Simulation summary

revPBE gives CaMg2 (P63/mmc) a volume per atom of 29 Å3/atom. In experiments on it, the volume is 28.62 Å³/atom (diffraction).
DFT-PBEsol predicts that normal spinel Al2NiO4 (+0.75% uniaxial strain along [110]) has a volume per atom of 9 Å3/atom.
DFT-PBEsol predicts that CaCd2P2 (P-3m1) (-1.6% uniaxial strain along [11-20]) has a volume per atom of 22 Å3/atom. Experiment gives unstrained CaCd2P2 (P-3m1) a volume of 22.28 Å³/atom (diffraction).
PET-MAD-S 1.6 (machine-learned potential) predicts that tetragonal CuLaOSe (P4/nmm, no. 129) (-1% biaxial strain in the (110) plane) has a volume per atom of 18 Å3/atom. As measured, unstrained CuLaOSe (P4/nmm) has a volume of 18.19 Å³/atom (diffraction).